crystal & space group & case & functional & remark & result & experiment \\
\hline
ordered Sc0.5In0.5N & #25 & neutral In-site vacancy (site 3 of 3), 24-atom simulation cell, with respect to the elemental phases & DFT (PBEsol) & - & ΔE_f 4.68 eV & - \\
Ba2Ge & Pnma & (010) surface, 10.9 Å film & DFT (PBE) & - & surface energy γ 0.41 J/m^2 & - \\
ordered Al0.75In0.25P0.5Sb0.5 & #42 & - & PET-MAD-S 1.6 (machine-learned potential) & - & bulk modulus 61 GPa & - \\
LiAsSe2 & #12 & - & DFT-LDA & doubtful: it includes the strain energy of another functional's geometry & heat of formation -0.56 eV atom⁻¹ & - \\
(11-20)-oriented ordered Cd0.5Hg0.5Te surface & #160 & film 9.4 angstroms in thickness & DFT-LDA & doubtful: it includes the strain energy of another functional's geometry & surface energy γ 0.29 J/m^2 & - \\
(10-11)-oriented hcp rhenium surface & #194 & film 10.5 angstroms in thickness & DFT (PBEsol) & - & workfunction 5.07 eV & work function = 5.25 eV ((10-11) face, clean, annealed below 800 K, first of two surface structures; flat facet may raise measured value, probe-hole field emission) \\
Fe2GaN3 & Imm2 & (010) surface, 9.4 Å film & DFT (PBE) & doubtful & average distance from each atom to its closest neighbor 1.804 Å; distance between the top and bottom atomic planes of the slab 8.367 Å; separation of the closest pair of atoms 1.712 Å & - \\
Cd3S2Se & #156 & Al incorporated on the Cd sublattice (site 5 of 6), on 1 of 18 sublattice sites & DFT-LDA & doubtful: it includes the strain energy of another functional's geometry & ΔE_sub -0.08 eV & - \\
MoAl5 & #182 & - & WC & - & density of electronic states g(E) within roughly 0.4 eV on either side of the Fermi level 0.202 states/eV per atom & - \\
MnFePtCo & #99 & - & DFT (PBEsol) & - & length of lattice vector a 2.825 Å; lattice parameter c 6.351 Å; mass density 11.95 g/cm3; average distance from each atom to its closest neighbor 2.496 Å; separation of the closest pair of atoms 2.425 Å & - \\
HfSiTe4 & Cmc21 & (110) surface, 11.4 Å film & LAK & - & computed minimum vertical band gap 0.705 eV & - \\
(010)-oriented ordered In0.4Ga0.6P0.4As0.6 surface & #44 & film 6.1 angstroms in thickness & DFT (PBEsol) & - & average distance from each atom to its closest neighbor 2.457 Å; distance between the top and bottom atomic planes of the slab 4.584 Å; separation of the closest pair of atoms 2.372 Å & - \\
(001)-oriented rocksalt sodium bromide surface & - & film 11.9 angstroms in thickness & DFT (PBEsol) & - & ionization potential 6.39 eV & - \\
EuCo2Al9 & #191 & neutral N interstitial defect, 24-atom simulation cell, with respect to the elemental phases & DFT (PBE) & - & ΔE_f -0.84 eV & - \\
NiFeSb & #160 & neutral Sb-site vacancy, 24-atom simulation cell, with respect to the elemental phases & PET-OMat-S (machine-learned potential) & doubtful & ΔE_f 2.74 eV & - \\
Al5InP6 & Cm & - & HSE06 hybrid DFT & - & computed minimum vertical band gap 2.503 eV & - \\
ordered MoS1.5Se0.5 & #12 & free-standing 2D crystal, N = 2 layers & r2SCAN meta-GGA & - & electron affinity (EA) 4.47 eV & - \\
ThPb & R-3m & (11-20) surface, 7.0 Å film & MACE-MPA-0 (machine-learned potential) & - & surface energy γ 0.84 J/m^2 & - \\
GeBiSb3Te7 & P3m1 & neutral Sb vacancy (site 2 of 3), 36-atom cell & LAK & doubtful & cell spin magnetic moment 0.110 Bohr magnetons; max. atomic spin moment m_s 0.007 Bohr magnetons & - \\
Sc3Ta3Al2N2 & #38 & Ga incorporated on the Al sublattice (11-fold site), on 1 of 6 sublattice sites & DFT (PBEsol) & - & ΔE_sub -0.60 eV & - \\
(100)-oriented ordered InP0.2As0.8 surface & #119 & film 6.4 angstroms in thickness & r2SCAN meta-GGA & - & average distance from each atom to its closest neighbor 2.608 Å; distance between the top and bottom atomic planes of the slab 4.821 Å; separation of the closest pair of atoms 2.542 Å & - \\
(110)-oriented rocksalt strontium oxide surface & #225 & film 5.4 angstroms in thickness & DFT-LDA & - & computed minimum vertical band gap 1.039 eV & bulk SrO (NaCl type, Fm-3m): smallest direct gap = 5.79 eV (single crystal, 2 K, direct gap at X point) \\
rammelsbergite (nickel diarsenide) & - & (010) face, film 8.6 angstroms in thickness & DFT-LDA & doubtful: it includes the strain energy of another functional's geometry & surface energy γ 1.26 J/m^2 & - \\
fcc rhodium & - & - & DFT (PBEsol) & - & average volume per atom 13.5 A^3/atom & volume = 13.75 Å³/atom (diffraction) \\
ordered W0.75Mo0.25S2 & #8 & - & GLLB-SC & - & computed E_g 1.32 eV & W0.75Mo0.25S2 (alloy, P63/mmc): band gap = 2.27 eV (1 layer, 300 K, scanning tunnelling spectroscopy) \\
(110)-oriented zincblende Si0.5Ge0.5 surface & #216 & H-capped slab of thickness 9.8 Å & optB88-vdW & doubtful: it includes the strain energy of another functional's geometry & γ (relative to bulk and molecular H2) 0.267 J/m^2 & - \\
HfGeZrTiO8 & C2 & neutral Cu interstitial, 24-atom cell & DFT (PBEsol) & doubtful: it relaxed to a cell whose proportions differ from the given one's by over 8% & cell spin magnetic moment 1.002 Bohr magnetons; max. atomic spin moment m_s 0.540 Bohr magnetons & - \\
AgBiPCl & #160 & free-standing 2D crystal, 1 ML & HSE06@PBE & - & computed E_g 1.09 eV & - \\
TiTaNb2N4 & #156 & Sb incorporated on the Ta sublattice, on 1 of 4 sublattice sites & r2SCAN meta-GGA & doubtful & ΔE_sub 6.70 eV & - \\
ordered Mg0.4Zn0.6O & #160 & N incorporated on the O sublattice (site 4 of 5), 6.67% N substitution & PBE+D3 & - & cell spin magnetic moment 1 Bohr magnetons; max. atomic spin moment m_s 0.438 Bohr magnetons & - \\
(001)-oriented MoPt2-type VNi2 surface & - & film 11.3 angstroms in thickness & DFT (PBEsol) & - & average distance from each atom to its closest neighbor 2.479 Å; distance between the top and bottom atomic planes of the slab 9.924 Å; separation of the closest pair of atoms 2.476 Å & - \\
ordered LuAl0.5Ga0.5O3 & #8 & - & DFT (PBEsol) & - & mass density 7.731 g/cm3; average distance from each atom to its closest neighbor 1.970 Å; length of lattice vector a 11.26 Å; lattice parameter b 3.147 Å; lattice parameter c 6.791 Å; β (conventional cell) 104.4 degrees & - \\